DFT results

* ordered Sn0.5Ge0.5 [P3m1], indium on the tin site (site 2 of 4), doped with 6.25% indium and biaxially strained by +1% in the (0001) plane: DFT-PBEsol lattice parameter a 4.346 Å, cell parameter along the c axis 14.24 Å, mean dopant-site bond length (CN = 4) 2.715 Å, volume change per atom 0.327 %
* (001)-oriented MnP-type IrSi surface, thickness t = 12.6 Å: DFT-PBEsol vacuum work function 4.88 eV [observed: IrSi (Pnma): work function = 5.08 eV (photoemission in UHV)]
* (110)-oriented tetragonal Si2W surface [I4/mmm], thickness t = 11.3 Å: DFT-PBEsol mean nearest-neighbor separation 2.534 Å, slab thickness between the outermost nuclei 9.139 Å, minimum nearest-neighbour distance 2.494 Å
* cesium iodide CsI3 [Pnma], (001)-oriented surface, thickness t = 5.0 Å: DFT-PBE (remark: doubtful: it includes the strain energy of another functional's geometry) specific surface energy 0.07 J m-2